Computed values

orthorhombic GeSe, 2D form, 4 ML
functional: LDA
IP: 4.47 eV
measured: GeSe (orthorhombic layered, Pnma): ionisation energy = 5.48 eV (XPS)

ScInS3 (Cm)
functional: PBE
E_form: -1.18 eV atom⁻¹

GaAlS3 (100) surface (No. 12), film 15.1 angstroms in thickness
functional: revPBE
electron affinity χ: 5.13 eV

Mg6S2Se3Te (P3m1), Sb substituting for S (site 1 of 2), 1 in 6
functional: PBEsol
lattice parameter along the a axis: 4.213 Å
lattice parameter c: 20.69 Å
doped-site bond distance d_avg, averaged over the 4 nearest neighbours: 2.788 Å
change in average atomic volume: 2.070 %

NiAs-type PtSn, silver on the platinum site, x_Ag = 12.5%
functional: r2SCAN
lattice parameter along the a axis: 4.168 Å
lattice parameter c: 5.479 Å
doped-site bond distance d_avg, averaged over the 8 nearest neighbours: 2.811 Å
change in average atomic volume: 1.288 %

Ba4ZrSnHf2O12 (No. 139)
functional: PBE
incompressibility: 151 GPa

HfAl (11-20) surface (No. 187), film 10.7 angstroms in thickness
functional: r2SCAN+D3(BJ)-ATM
DOS near E_F (about ±0.2 eV): 0.543 states/eV per atom

tetragonal MoO2 (001) surface, film 6.4 angstroms in thickness
functional: PBE
remark: doubtful: a missing or small moment may come from starting with too little spin, or none
DOS near E_F (about ±0.2 eV): 0.314 states/eV per atom

K2MoO4 (C2/m)
functional: LDA
calculated VBM–CBM gap: 4.21 eV

NbCrN (100) surface (No. 129), film 6.0 angstroms in thickness
functional: PBE
remark: doubtful
DOS near E_F (about ±0.2 eV): 0.818 states/eV per atom

In4AlP4As (No. 8), neutral phosphorus antisite on the indium site (site 4 of 4), simulation box of 30 atoms
functional: HSE06
remark: doubtful: the step to a band edge, which was taken from another method's bands, may not hold here
calculated width of the largest electronic gap close to E_F: 0.627 eV
calculated gap between the highest occupied and lowest unoccupied levels: 0.627 eV

Sc2Al (P63/mmc), (11-20) surface, 9.8 Å film
functional: LDA
remark: doubtful: it includes the strain energy of another functional's geometry
surface energy per unit area: 1.48 J/m²